Relaxed structures from a DFT study of interstitial W in Sb2Se3 (Pnma)

They can include metastable forms and reference structures, such as a clean host or a free molecule. Learned potentials proposed many of the starting structures, and made any amorphous part.

A periodic cell (Sb48Se72W, charge -2, atomic moments summing to 1.6 μB), relaxed in r2SCAN+rVV10:
121
Lattice="0 11.9659 11.609 0 11.9659 -11.609 -12.0115 0 11.609" pbc="T T T"
Se -0.682 10.96 -7.268
Se -0.673 14.975 -7.268
Sb -1.762 8.923 -5.345
Sb -1.751 12.978 -5.312
Sb -6.294 11.014 -3.693
Se -2.489 6.927 -3.545
Se -2.483 10.924 -3.548
Se -2.468 15.029 -3.54
Se -8.537 10.943 -2.275
Sb -0.284 6.913 -1.982
Sb -0.273 10.912 -2.023
Se -5.133 12.945 -1.968
Sb -0.257 15.034 -2.019
Sb -0.266 19.015 -1.984
Sb -0.342 2.973 -1.95
Se -5.275 9.087 -1.398
Se -5.285 16.81 -1.348
Se -1.493 8.901 -0.69
Se -1.428 12.979 -0.697
Se -1.483 17.047 -0.682
Se -1.546 4.971 -0.627
Se -1.544 20.962 -0.618
Sb -8.337 12.924 -0.476
Sb -7.643 8.988 -0.353
Sb -3.793 14.873 0.264
Sb -3.7 11.095 0.368
Sb -4.245 7.025 0.452
W -5.761 12.937 0.489
Sb -4.241 18.892 0.485
Se -10.563 10.93 0.703
Se -6.636 7.012 1.5
Se -6.907 14.837 1.793
Se -6.886 11.104 1.905
Sb -11.753 12.964 2.029
Se -3.534 9.093 2.236
Se -3.554 16.81 2.223
Se -3.5 5.02 2.273
Se -3.478 12.985 2.328
Se -3.495 20.903 2.285
Se -9.562 8.951 3.563
Se -9.564 12.965 3.585
Se -9.547 16.977 3.554
Sb -5.73 9.121 3.734
Sb -5.724 16.826 3.777
Sb -5.662 20.922 3.928
Sb -5.652 5.02 3.96
Sb -5.795 12.949 3.963
Se -0.65 7.054 4.329
Se -0.613 10.998 4.266
Se -0.624 14.944 4.274
Se -0.675 18.889 4.337
Se -4.418 2.997 5.195
Se -4.463 7.013 5.189
Se -4.511 10.956 5.248
Se -4.478 18.901 5.169
Se -4.431 22.932 5.19
Sb -10.284 14.986 5.344
Se -4.491 15.007 5.267
Sb -10.275 6.933 5.368
Sb -10.299 10.942 5.35
Sb -10.245 18.999 5.372
Sb -1.732 8.99 6.226
Sb -1.752 16.934 6.233
Sb -1.745 5.057 6.265
Sb -1.74 12.969 6.271
Se -7.579 5.062 6.368
Se -7.577 20.841 6.361
Se -7.453 0.994 6.456
Se -7.595 8.973 6.489
Se -7.555 12.953 6.496
Se -7.583 16.948 6.495
Se -11.361 4.918 7.265
Se -11.372 8.918 7.288
Se -11.374 12.974 7.328
Se -11.353 17.022 7.288
Sb -6.379 6.956 7.698
Sb -6.345 18.965 7.709
Sb -6.359 10.927 7.847
Sb -6.344 14.967 7.825
Sb -6.288 2.909 7.933
Se -2.473 7.049 8.069
Se -2.51 10.996 8.074
Se -2.512 14.935 8.076
Se -8.519 2.975 9.377
Se -8.469 6.882 9.423
Se -8.532 10.955 9.396
Se -8.511 14.953 9.405
Se -8.462 19.022 9.433
Sb -0.353 10.988 9.667
Se -5.351 8.946 10.157
Se -5.365 12.95 10.151
Se -5.338 16.967 10.162
Se -1.558 12.969 11.011
Sb -7.767 8.889 11.131
Sb -7.721 12.934 11.25
Sb -7.733 16.944 11.182
Sb -7.64 4.857 11.371
Sb -4.284 10.925 12.088
Sb -4.256 14.982 12.107
Se -10.491 6.962 12.243
Se -10.49 10.958 12.214
Se -10.481 14.98 12.217
Se -10.476 18.977 12.248
Se -10.574 3.026 12.296
Se -6.645 6.942 13.114
Se -6.655 10.962 13.144
Se -6.652 14.955 13.123
Sb -11.755 5.031 13.608
Sb -11.678 8.983 13.588
Sb -11.659 12.97 13.585
Sb -11.668 16.964 13.584
Sb -11.765 20.902 13.61
Se -3.467 12.958 13.881
Se -9.492 8.982 15.124
Se -9.464 12.975 15.115
Se -9.493 16.952 15.13
Sb -5.625 12.969 15.461
Sb -10.245 10.984 16.936
Sb -10.259 14.956 16.951
Se -11.35 9.049 18.869
Se -11.35 12.967 18.886

A periodic cell (Sb24Se36W), relaxed in r2SCAN+rVV10 with forces of up to 0.14 eV/Å left:
61
Lattice="0 0 -11.609 0 -11.9659 0 -12.0115 0 0" pbc="T T T"
Sb -4.258 -8.897 -11.176
Sb -4.268 -4.918 -11.238
Sb -4.273 -0.953 -11.239
Se -10.523 -4.995 -10.971
Se -10.544 -1.087 -10.976
Se -10.537 -8.999 -10.898
Se -6.733 -8.974 -10.18
Se -6.675 -4.978 -10.184
Se -6.653 -0.989 -10.188
Sb -11.832 -10.991 -9.66
Sb -11.909 -7.073 -9.677
Sb -11.784 -3.074 -9.613
Se -3.493 -10.952 -9.42
Se -3.57 -6.977 -9.359
Se -3.459 -2.97 -9.431
Se -9.602 -11.012 -8.14
Se -9.586 -6.966 -8.145
Se -9.57 -2.994 -8.139
Sb -5.72 -10.879 -7.881
Sb -5.641 -2.964 -7.853
Sb -5.755 -6.946 -7.833
Se -0.744 -8.956 -7.349
Se -0.731 -1.009 -7.283
Se -0.685 -4.898 -7.183
Se -4.503 -0.869 -6.563
Se -4.535 -8.92 -6.482
Se -4.476 -4.996 -6.522
Sb -10.312 -0.941 -6.358
Sb -10.35 -8.933 -6.3
Sb -10.239 -5.093 -6.348
Sb -1.972 -2.823 -5.456
Se -7.562 -11.019 -5.275
Sb -1.841 -10.898 -5.287
Sb -1.732 -6.821 -5.336
Se -7.397 -3.021 -5.33
Se -7.586 -6.999 -5.227
Se -11.399 -10.912 -4.452
Se -11.326 -6.978 -4.409
Se -10.588 -3.013 -4.001
Sb -6.242 -1.004 -3.993
Sb -6.417 -9.008 -3.876
Sb -6.343 -5.026 -3.879
Se -2.517 -8.92 -3.528
Se -2.376 -4.814 -3.452
Se -2.597 -1.047 -3.476
W -0.624 -2.68 -3.076
Se -8.418 -1.017 -2.352
Se -8.593 -8.993 -2.304
Se -8.515 -5.02 -2.299
Sb -11.476 -0.424 -1.853
Sb -0.417 -8.99 -1.815
Sb -0.203 -5.029 -1.691
Se -5.367 -10.961 -1.594
Se -5.364 -6.99 -1.587
Se -5.352 -3.009 -1.561
Se -1.5 -11.094 -0.679
Se -1.589 -3.092 -0.663
Sb -7.735 -10.98 -0.526
Sb -7.719 -7.029 -0.481
Sb -7.746 -3.025 -0.524
Se -1.724 -7.334 -0.327

A periodic cell (Sb24Se36W, atomic moments summing to 1.5 μB), relaxed in r2SCAN+rVV10 with forces of up to 0.11 eV/Å left:
61
Lattice="0 0 -11.609 0 -11.9659 0 -12.0115 0 0" pbc="T T T"
Sb -4.268 -8.945 -11.287
Sb -4.259 -4.929 -11.284
Sb -4.291 -0.955 -11.276
Se -10.574 -9.01 -10.938
Se -10.576 -1.09 -10.902
Se -10.443 -4.991 -10.825
Se -6.673 -8.966 -10.268
Se -6.677 -4.992 -10.219
Se -6.672 -0.999 -10.229
Sb -11.841 -10.982 -9.595
Se -3.516 -10.952 -9.479
Sb -11.798 -7.083 -9.513
Se -3.499 -6.988 -9.463
Se -3.488 -2.977 -9.461
Sb -11.815 -3.032 -9.443
Se -9.593 -10.971 -8.115
Se -9.581 -6.995 -8.084
Se -9.551 -3.001 -8.066
Sb -5.72 -10.882 -7.891
Sb -5.69 -6.968 -7.933
Sb -5.667 -2.968 -7.899
Se -0.714 -8.938 -7.321
Se -0.692 -1.028 -7.314
Se -0.664 -4.922 -7.134
Se -4.493 -5.007 -6.573
Se -4.511 -0.885 -6.598
Se -4.492 -8.932 -6.531
Sb -10.328 -8.956 -6.266
Sb -10.301 -0.957 -6.321
Sb -10.251 -4.992 -6.167
Sb -2.076 -2.89 -5.41
Se -7.551 -11.021 -5.304
Se -7.575 -7.02 -5.296
Sb -1.743 -6.823 -5.251
Se -7.432 -3.023 -5.346
Sb -1.85 -10.92 -5.216
Se -11.415 -10.947 -4.394
Se -11.343 -6.973 -4.316
Se -10.726 -2.991 -4.114
Sb -6.343 -5.04 -3.955
Sb -6.257 -1.018 -4.007
Sb -6.399 -9.003 -3.93
Se -2.509 -8.951 -3.5
Se -2.461 -4.773 -3.474
Se -2.67 -1.042 -3.46
W -0.774 -2.718 -2.984
Se -8.585 -8.993 -2.359
Se -8.537 -5.013 -2.352
Se -8.458 -1.003 -2.384
Sb -0.327 -8.992 -1.841
Sb -11.516 -0.492 -1.779
Se -5.391 -10.971 -1.617
Se -5.373 -6.985 -1.643
Se -5.374 -3.01 -1.622
Sb -11.97 -5.036 -1.472
Se -1.519 -11.019 -0.653
Sb -7.781 -10.982 -0.575
Se -1.579 -7.022 -0.611
Sb -7.751 -3.018 -0.561
Sb -7.734 -7.004 -0.543
Se -1.555 -3.187 -0.532

A periodic cell (Sb48Se72W), relaxed in r2SCAN+rVV10:
121
Lattice="0 11.9659 11.609 0 11.9659 -11.609 -12.0115 0 11.609" pbc="T T T"
Se -0.655 10.949 -7.291
Se -0.706 14.961 -7.27
Sb -1.753 8.954 -5.375
Sb -1.754 12.956 -5.34
Sb -6.288 11.018 -3.829
Se -2.536 6.976 -3.554
Se -2.503 10.938 -3.543
Se -2.517 14.961 -3.536
Se -8.527 10.972 -2.292
Sb -0.275 2.997 -1.974
Sb -0.363 6.99 -2.011
Sb -0.317 10.942 -1.984
Sb -0.309 14.96 -1.994
Sb -0.306 18.973 -1.987
Se -5.324 8.996 -1.513
Se -5.363 13.037 -1.472
Se -5.356 16.913 -1.456
Se -1.532 4.989 -0.654
Se -1.492 12.932 -0.651
Se -1.49 16.995 -0.652
Se -1.523 8.975 -0.615
Sb -7.782 12.892 -0.591
Se -1.522 20.945 -0.619
Sb -7.699 8.948 -0.406
Sb -4.285 18.895 0.442
Sb -4.229 7.022 0.468
Sb -4.275 11.1 0.476
Se -10.486 10.999 0.622
Sb -3.961 14.985 0.649
Se -6.691 10.968 1.39
Se -6.615 7.042 1.51
Sb -11.769 12.955 1.93
Se -7.333 14.972 1.906
Se -3.454 5.031 2.271
Se -3.461 9.082 2.266
Se -3.458 20.89 2.265
Se -3.527 13.105 2.452
Se -3.509 16.806 2.469
W -5.365 14.983 3.068
Se -9.464 8.98 3.546
Se -9.602 12.96 3.557
Se -9.608 16.959 3.558
Sb -5.649 5.025 3.802
Sb -5.605 9.026 3.857
Sb -5.601 20.938 3.852
Sb -6.462 12.546 4.111
Sb -6.475 17.413 4.117
Se -0.643 7.005 4.325
Se -0.63 10.978 4.285
Se -0.642 14.964 4.307
Se -0.637 18.938 4.269
Se -4.469 3.021 5.163
Se -4.446 7.007 5.182
Se -4.482 11.064 5.177
Se -4.486 18.897 5.159
Se -4.45 22.954 5.195
Sb -10.278 6.94 5.348
Sb -10.276 10.929 5.343
Sb -10.264 18.994 5.347
Sb -10.336 14.96 5.374
Se -4.32 14.969 5.421
Sb -1.742 8.998 6.238
Sb -1.775 13.004 6.223
Sb -1.772 16.918 6.224
Sb -1.75 4.997 6.271
Se -7.514 0.999 6.401
Se -7.512 5.003 6.396
Se -7.502 8.959 6.488
Se -7.468 13.05 6.546
Se -7.471 16.866 6.537
Se -7.503 20.973 6.494
Se -11.353 4.994 7.283
Se -11.375 8.941 7.272
Se -11.377 12.953 7.309
Se -11.374 16.965 7.311
Sb -5.884 14.964 7.636
Sb -6.341 2.996 7.749
Sb -6.287 6.938 7.766
Sb -6.248 10.902 7.838
Sb -6.256 19.032 7.862
Se -2.494 7.016 8.067
Se -2.533 10.992 8.053
Se -2.453 14.964 8.077
Se -8.542 3.014 9.278
Se -8.515 7.008 9.322
Se -8.452 11.01 9.343
Se -8.363 14.97 9.325
Se -8.467 18.916 9.333
Sb -0.362 10.964 9.603
Se -5.294 8.959 10.133
Se -5.268 12.937 10.172
Se -5.277 17.013 10.178
Sb -7.787 5.074 11.015
Se -1.524 12.976 10.964
Sb -7.705 13.027 11.105
Sb -7.716 16.899 11.108
Sb -7.679 9.023 11.223
Sb -4.211 10.985 12.086
Sb -4.227 14.986 12.064
Se -10.584 3 12.227
Se -10.479 6.954 12.234
Se -10.441 10.96 12.231
Se -10.465 14.954 12.21
Se -10.437 18.957 12.23
Se -6.68 7 13.011
Se -6.607 10.952 13.109
Se -6.607 14.975 13.118
Sb -11.775 5.013 13.537
Sb -11.636 8.985 13.592
Sb -11.647 12.967 13.565
Sb -11.647 16.959 13.564
Sb -11.636 20.939 13.594
Se -3.45 12.965 13.888
Se -9.48 16.939 15.148
Se -9.462 8.976 15.16
Se -9.481 12.983 15.15
Sb -5.64 12.981 15.427
Sb -10.271 11.017 16.963
Sb -10.273 14.962 16.984
Se -11.367 9.014 18.883
Se -11.358 12.969 18.897

A periodic cell (Sb24Se36W, charge -3, atomic moments summing to 0.8 μB), relaxed in r2SCAN+rVV10 with forces of up to 0.14 eV/Å left:
61
Lattice="0 0 -11.609 0 -11.9659 0 -12.0115 0 0" pbc="T T T"
Sb -4.351 -4.816 -11.249
W -6.14 -2.393 -11.173
Sb -4.256 -8.867 -11.044
Se -10.423 -8.972 -10.948
Se -10.539 -5.061 -10.886
Se -10.549 -1.002 -10.885
Se -6.628 -9.025 -10.064
Se -6.715 -4.776 -10.141
Sb -11.736 -10.906 -9.59
Sb -11.772 -7.076 -9.636
Sb -11.796 -3.034 -9.582
Se -3.881 -2.766 -9.583
Se -3.512 -11.1 -9.516
Se -3.402 -6.969 -9.368
Se -7.108 -1.141 -9.154
Se -9.582 -6.997 -8.05
Se -9.585 -10.879 -8.02
Se -9.616 -3.043 -8.039
Sb -5.643 -11.12 -7.927
Sb -5.55 -6.997 -7.637
Sb -5.766 -3.066 -7.522
Se -0.701 -4.983 -7.258
Se -0.657 -0.97 -7.292
Se -0.68 -8.95 -7.172
Se -4.338 -8.855 -6.323
Se -4.302 -5.018 -6.324
Sb -10.273 -0.97 -6.262
Se -4.453 -1.039 -6.348
Sb -10.242 -8.914 -6.171
Sb -10.304 -5.03 -6.24
Se -7.556 -7.027 -5.36
Se -7.59 -10.958 -5.306
Sb -1.738 -10.888 -5.286
Sb -1.785 -6.998 -5.337
Sb -1.736 -2.986 -5.305
Se -7.569 -3.119 -5.249
Se -11.347 -10.982 -4.275
Se -11.362 -6.953 -4.27
Se -11.34 -2.965 -4.309
Sb -6.468 -8.974 -3.942
Sb -6.364 -1.045 -3.85
Sb -6.332 -4.969 -3.713
Se -2.396 -8.947 -3.459
Se -2.437 -4.958 -3.49
Se -2.429 -0.966 -3.502
Se -8.717 -1.01 -2.484
Se -8.577 -9.028 -2.292
Se -8.569 -5.083 -2.334
Sb -0.129 -8.863 -1.975
Sb -0.247 -4.932 -1.955
Se -5.225 -2.944 -1.966
Se -5.28 -10.994 -1.885
Sb -0.258 -0.939 -1.949
Se -5.38 -6.993 -1.527
Se -1.369 -10.831 -0.655
Sb -7.797 -7.205 -0.578
Se -1.462 -6.938 -0.638
Se -1.495 -2.963 -0.61
Sb -8.586 -2.945 -0.6
Sb -7.285 -11.904 -0.323
Sb -4.028 -0.815 -0.127

A periodic cell (Sb48Se72W, charge -3, atomic moments summing to 0.8 μB), relaxed in r2SCAN+rVV10:
121
Lattice="0 11.9659 11.609 0 11.9659 -11.609 -12.0115 0 11.609" pbc="T T T"
Se -0.696 10.972 -7.278
Se -0.698 14.996 -7.286
Sb -1.775 8.928 -5.368
Sb -1.765 12.996 -5.311
Sb -6.339 11.033 -3.698
Se -2.495 6.94 -3.56
Se -2.466 10.936 -3.555
Se -2.466 15.051 -3.546
Se -8.566 10.979 -2.28
Sb -0.236 10.923 -2.053
Sb -0.224 15.07 -2.067
Sb -0.348 2.986 -1.955
Sb -0.29 6.93 -2.002
Se -5.11 12.951 -2.01
Sb -0.281 19.039 -1.989
Se -5.302 9.073 -1.489
Se -5.304 16.816 -1.352
Se -1.384 13.001 -0.759
Se -1.488 8.92 -0.71
Se -1.491 17.063 -0.706
Se -1.56 4.985 -0.644
Se -1.568 20.986 -0.63
Sb -7.659 8.957 -0.446
Sb -8.263 12.906 -0.403
Sb -3.79 14.839 0.226
Sb -3.623 11.185 0.376
Sb -4.252 7.048 0.475
W -5.668 12.922 0.48
Sb -4.254 18.892 0.486
Se -10.576 10.949 0.699
Se -6.647 7.05 1.497
Se -6.922 14.837 1.779
Se -6.876 11.176 2.026
Sb -11.774 12.979 2.033
Se -3.567 16.831 2.217
Se -3.52 5.041 2.278
Se -3.511 9.088 2.256
Se -3.509 13.023 2.341
Se -3.52 20.92 2.278
Se -9.571 8.968 3.542
Se -9.57 16.991 3.533
Sb -5.725 9.183 3.65
Se -9.59 12.988 3.575
Sb -5.721 16.843 3.759
Sb -5.684 20.946 3.927
Sb -5.7 5.03 4.033
Sb -5.829 12.967 3.969
Se -0.635 11.015 4.244
Se -0.671 7.075 4.308
Se -0.641 14.954 4.259
Se -0.69 18.901 4.322
Se -4.443 2.989 5.205
Se -4.535 11.001 5.249
Se -4.507 18.948 5.188
Se -4.447 22.952 5.188
Se -4.474 6.955 5.251
Sb -10.306 10.935 5.332
Sb -10.306 15.012 5.327
Se -4.496 15.083 5.314
Sb -10.278 6.918 5.355
Sb -10.259 19.015 5.359
Sb -1.751 9.01 6.194
Sb -1.764 16.938 6.207
Se -7.624 5.124 6.333
Sb -1.778 5.091 6.253
Sb -1.762 12.98 6.26
Se -7.616 20.84 6.348
Se -7.501 1.006 6.436
Se -7.6 9.021 6.459
Se -7.595 12.989 6.5
Se -7.615 16.968 6.502
Se -11.362 4.929 7.243
Se -11.382 8.921 7.261
Se -11.384 12.997 7.322
Se -11.367 17.055 7.261
Sb -6.399 6.983 7.658
Sb -6.347 18.993 7.699
Sb -6.375 10.959 7.822
Sb -6.355 15 7.802
Sb -6.33 2.868 7.976
Se -2.485 7.078 8.056
Se -2.518 11.015 8.06
Se -2.512 14.945 8.065
Se -8.529 2.94 9.432
Se -8.505 6.901 9.393
Se -8.549 10.977 9.386
Se -8.523 14.97 9.416
Se -8.494 19.015 9.414
Sb -0.367 11.007 9.666
Se -5.369 8.969 10.143
Se -5.375 12.968 10.155
Se -5.35 16.987 10.163
Se -1.578 12.985 10.995
Sb -7.805 8.879 11.065
Sb -7.734 16.927 11.192
Sb -7.723 12.941 11.262
Sb -7.619 4.835 11.428
Sb -4.319 10.941 12.064
Sb -4.25 15.016 12.122
Se -10.507 6.969 12.232
Se -10.493 10.964 12.202
Se -10.488 15.003 12.205
Se -10.503 19 12.24
Se -10.603 3.035 12.286
Se -6.652 6.959 13.112
Se -6.67 10.985 13.148
Se -6.662 14.965 13.116
Sb -11.678 12.977 13.541
Sb -11.787 5.038 13.592
Sb -11.701 8.987 13.564
Sb -11.695 16.977 13.57
Sb -11.785 20.924 13.608
Se -3.484 12.981 13.879
Se -9.515 8.997 15.101
Se -9.487 12.983 15.085
Se -9.517 16.955 15.113
Sb -5.641 12.978 15.46
Sb -10.264 10.997 16.91
Sb -10.279 14.946 16.94
Se -11.371 9.07 18.833
Se -11.36 12.976 18.865

A periodic cell (Sb24Se36W, charge +1, atomic moments summing to 0.8 μB), relaxed in r2SCAN+rVV10 with forces of up to 0.17 eV/Å left:
61
Lattice="0 0 -11.609 0 -11.9659 0 -12.0115 0 0" pbc="T T T"
Sb -4.285 -8.931 -11.231
Sb -4.28 -4.929 -11.247
Sb -4.285 -0.954 -11.243
Se -10.574 -1.089 -10.969
Se -10.536 -9 -10.888
Se -10.519 -5.027 -10.883
Se -6.695 -8.965 -10.229
Se -6.677 -4.988 -10.182
Se -6.662 -0.988 -10.193
Sb -11.826 -10.982 -9.655
Sb -11.853 -7.077 -9.59
Sb -11.807 -3.056 -9.528
Se -3.511 -10.944 -9.449
Se -3.516 -6.985 -9.412
Se -3.461 -2.972 -9.442
Se -9.604 -11.018 -8.12
Se -9.582 -6.981 -8.113
Se -9.564 -2.996 -8.122
Sb -5.718 -10.88 -7.873
Sb -5.639 -2.966 -7.865
Sb -5.682 -6.944 -7.849
Se -0.721 -8.959 -7.314
Se -0.718 -1.026 -7.272
Se -0.675 -4.899 -7.172
Se -4.509 -0.872 -6.569
Se -4.499 -8.933 -6.484
Se -4.462 -4.987 -6.513
Sb -10.232 -5.093 -6.306
Sb -10.288 -0.958 -6.347
Sb -10.33 -8.963 -6.239
Sb -2.017 -2.822 -5.491
Se -7.56 -11.017 -5.283
Sb -1.822 -10.863 -5.331
Se -7.572 -7 -5.261
Sb -1.736 -6.804 -5.32
Se -7.437 -3.014 -5.332
Se -11.4 -10.921 -4.429
Se -11.326 -6.983 -4.388
Se -10.694 -3.022 -3.989
Sb -6.266 -1.014 -3.996
Sb -6.418 -9.003 -3.887
Sb -6.361 -5.021 -3.895
Se -2.503 -8.918 -3.543
Se -2.621 -1.026 -3.493
Se -2.363 -4.82 -3.436
W -0.745 -2.686 -3.064
Se -8.446 -1.014 -2.362
Se -8.6 -8.987 -2.325
Se -8.538 -5.01 -2.312
Sb -0.371 -8.993 -1.896
Sb -11.529 -0.447 -1.821
Se -5.378 -10.962 -1.594
Se -5.376 -6.979 -1.612
Sb -0.124 -5.13 -1.561
Se -5.363 -3.008 -1.582
Se -1.518 -11.026 -0.68
Se -1.55 -3.169 -0.629
Sb -7.757 -10.98 -0.546
Se -1.627 -7.143 -0.499
Sb -7.731 -7.013 -0.512
Sb -7.739 -3.017 -0.527

A periodic cell (Sb24Se36W, charge +1, atomic moments summing to 2.2 μB), relaxed in r2SCAN+rVV10 with forces of up to 0.11 eV/Å left:
61
Lattice="0 0 -11.609 0 -11.9659 0 -12.0115 0 0" pbc="T T T"
Sb -4.275 -4.919 -11.254
Sb -4.287 -0.957 -11.26
Sb -4.269 -8.944 -11.229
Se -10.548 -8.99 -10.951
Se -10.494 -5.001 -10.882
Se -10.591 -1.079 -10.948
Se -6.657 -8.969 -10.185
Se -6.678 -4.995 -10.162
Se -6.66 -0.984 -10.192
Sb -11.833 -10.964 -9.652
Sb -11.804 -7.084 -9.576
Sb -11.812 -3.022 -9.463
Se -3.474 -10.963 -9.441
Se -3.479 -6.982 -9.425
Se -3.486 -2.967 -9.433
Se -9.583 -10.947 -8.151
Se -9.58 -6.942 -8.108
Se -9.553 -3.001 -8.11
Sb -5.655 -10.894 -7.855
Sb -5.665 -6.976 -7.89
Sb -5.659 -2.982 -7.863
Se -0.702 -8.932 -7.318
Se -0.665 -1.036 -7.309
Se -0.654 -4.907 -7.158
Se -4.477 -8.931 -6.477
Se -4.492 -4.991 -6.519
Se -4.499 -0.927 -6.497
Sb -10.288 -8.953 -6.322
Sb -10.245 -0.961 -6.326
Sb -10.218 -4.998 -6.179
Sb -2.002 -3.004 -5.666
Se -7.57 -11.012 -5.277
Sb -1.792 -10.928 -5.263
Se -7.571 -7.009 -5.267
Sb -1.719 -6.91 -5.251
Se -7.485 -3.03 -5.314
Se -11.361 -10.942 -4.4
Se -11.31 -6.968 -4.333
Se -10.828 -2.938 -4.207
Sb -6.318 -1.018 -3.989
Sb -6.415 -9.001 -3.895
Sb -6.364 -5.029 -3.91
Se -2.478 -8.95 -3.516
Se -2.481 -4.819 -3.511
Se -2.627 -0.945 -3.466
W -0.937 -2.722 -3.116
Se -8.59 -8.984 -2.32
Se -8.548 -5 -2.308
Se -8.514 -1.01 -2.315
Sb -0.287 -8.973 -1.887
Sb -11.583 -0.571 -1.851
Se -5.397 -10.97 -1.583
Se -5.374 -6.982 -1.599
Se -5.381 -3.001 -1.568
Sb -0.053 -5.05 -1.515
Se -1.483 -10.984 -0.668
Se -1.577 -7.049 -0.615
Se -1.618 -3.166 -0.622
Sb -7.768 -10.982 -0.52
Sb -7.738 -7 -0.522
Sb -7.748 -3.03 -0.487

A periodic cell (Sb48Se72W, charge +1, atomic moments summing to 0.6 μB), relaxed in r2SCAN+rVV10:
121
Lattice="0 11.9659 11.609 0 11.9659 -11.609 -12.0115 0 11.609" pbc="T T T"
Se -0.63 10.955 -7.27
Se -0.635 14.969 -7.275
Sb -1.727 8.94 -5.351
Sb -1.72 12.965 -5.344
Sb -6.333 10.964 -3.86
Se -2.491 6.952 -3.534
Se -2.489 10.947 -3.545
Se -2.487 14.984 -3.546
Se -8.549 10.965 -2.324
Sb -0.28 10.897 -2.067
Sb -0.272 15.036 -2.073
Sb -0.303 6.914 -1.969
Sb -0.3 19.006 -1.986
Sb -0.351 2.971 -1.939
Se -5.155 12.954 -1.807
Se -5.312 9.065 -1.47
Se -5.289 16.84 -1.443
Se -1.474 8.935 -0.651
Se -1.378 12.974 -0.656
Se -1.462 17.001 -0.653
Se -1.536 4.976 -0.599
Se -1.539 20.953 -0.601
Sb -7.697 9.006 -0.451
Sb -8.356 12.961 -0.543
Sb -4.259 7.13 0.427
Sb -4.253 18.803 0.443
Sb -3.541 11.179 0.516
W -5.759 12.954 0.496
Sb -3.578 14.779 0.488
Se -10.523 10.94 0.689
Se -6.638 7.036 1.494
Se -6.784 11.045 1.597
Se -6.796 14.851 1.608
Sb -11.711 12.971 2.011
Se -3.467 5.042 2.251
Se -3.528 9.07 2.289
Se -3.532 16.844 2.292
Se -3.465 20.886 2.26
Se -3.416 12.978 2.439
Se -9.502 8.949 3.578
Se -9.5 12.964 3.571
Se -9.502 16.974 3.571
Sb -5.613 5.044 3.829
Sb -5.724 9.057 3.841
Sb -5.612 20.904 3.839
Sb -5.719 16.887 3.88
Se -0.624 10.979 4.297
Se -0.621 14.948 4.305
Se -0.638 7.018 4.353
Sb -5.996 12.967 4.369
Se -0.63 18.911 4.365
Se -4.45 3.016 5.187
Se -4.461 7.047 5.166
Se -4.49 10.989 5.242
Se -4.45 18.89 5.172
Se -4.454 22.93 5.193
Se -4.481 14.935 5.25
Sb -10.244 6.943 5.382
Sb -10.249 10.948 5.358
Sb -10.252 14.979 5.351
Sb -10.249 18.982 5.372
Sb -1.736 5.024 6.257
Sb -1.736 8.98 6.26
Sb -1.724 12.967 6.279
Sb -1.725 16.947 6.271
Se -7.513 0.991 6.394
Se -7.531 4.978 6.429
Se -7.525 20.925 6.425
Se -7.518 8.929 6.538
Se -7.511 16.97 6.525
Se -7.536 12.947 6.613
Se -11.354 4.944 7.312
Se -11.357 8.945 7.316
Se -11.358 12.964 7.33
Se -11.364 16.986 7.315
Sb -6.323 2.974 7.743
Sb -6.302 6.916 7.82
Sb -6.301 18.991 7.839
Sb -6.307 10.853 7.984
Sb -6.313 15.045 7.979
Se -2.498 7.014 8.07
Se -2.52 10.987 8.085
Se -2.515 14.941 8.089
Se -8.537 2.988 9.289
Se -8.475 6.914 9.404
Se -8.516 10.96 9.434
Se -8.515 14.951 9.434
Se -8.491 18.983 9.394
Sb -0.36 10.972 9.666
Se -5.361 8.933 10.136
Se -5.356 16.979 10.127
Se -5.355 12.956 10.171
Se -1.545 12.964 11.036
Sb -7.675 4.925 11.176
Sb -7.739 8.916 11.221
Sb -7.732 16.977 11.219
Sb -7.712 12.946 11.279
Sb -4.23 10.947 12.109
Sb -4.223 14.981 12.107
Se -10.459 6.961 12.245
Se -10.446 10.957 12.243
Se -10.44 14.965 12.245
Se -10.447 18.962 12.246
Se -10.531 3.019 12.288
Se -6.639 6.913 13.106
Se -6.628 10.935 13.14
Se -6.622 14.98 13.132
Sb -11.702 5.03 13.618
Sb -11.631 8.985 13.587
Sb -11.626 12.969 13.607
Sb -11.622 16.952 13.585
Sb -11.698 20.907 13.62
Se -3.455 12.96 13.891
Se -9.468 8.971 15.163
Se -9.457 12.961 15.163
Se -9.464 16.951 15.17
Sb -5.642 12.975 15.46
Sb -10.263 10.981 16.968
Sb -10.26 14.944 16.973
Se -11.368 9.014 18.915
Se -11.347 12.959 18.911
